crystal & symmetry & method & calculated band gap [eV] & measured \\
\hline
Lu$_{2}$S$_{3}$ & Pnma & HSE06 & 1.5 & Lu2S3 (R-3c): band gap 3.44 eV (295 K, optical absorption edge) \\
K3Ac2PuO6 & C2/m & r2SCAN & 1.0 & - \\
PbTl$_{2}$GeS$_{4}$ & P2$_{1}$/c & HSE06 & 2.5 & - \\
SnTl$_{3}$Ca$_{4}$ & P4/mmm & r2SCAN & 0.0 & - \\
ordered Ba$_{3}$Sb$_{1.5}$As$_{0.5}$ & P2$_{1}$/c & HSE06 & 1.4 & - \\
FrGa(SO4)2 & P-3 & r2SCAN & 5.6 & - \\
AlMnSr$_{2}$Se$_{5}$ & Cmc2$_{1}$ & HSE06 & 0.0 & - \\
RbAgLaBr5 & C2/c & HSE06 & 4.4 & - \\
Zr$_{2}$Te$_{4}$O$_{11}$Cl$_{2}$ & P$\bar{1}$ & HSE06 & 4.2 & - \\
EuSbO$_{2}$I & Cmcm & HSE06 & 2.2 & - \\
MgK$_{2}$Br$_{2}$Cl$_{2}$ & I4/mmm & r²SCAN+rVV10 & 5.2 & - \\
Ga$_{2}$Pt$_{2}$Mg & Pmmn & r2SCAN & 0.0 & - \\
Pu$_{5}$NaCl$_{12}$ & C2/m & HSE06 & 0.0 & - \\
Pb2UF8 & I4/mmm & HSE06 & 3.3 & - \\
MoCrO$_{3}$ & R$\bar{3}$ & HSE06 & 2.8 & - \\
Sn$_{3}$Pd$_{2}$IrSc$_{3}$ & P$\bar{6}$2m & HSE06 & 0.0 & - \\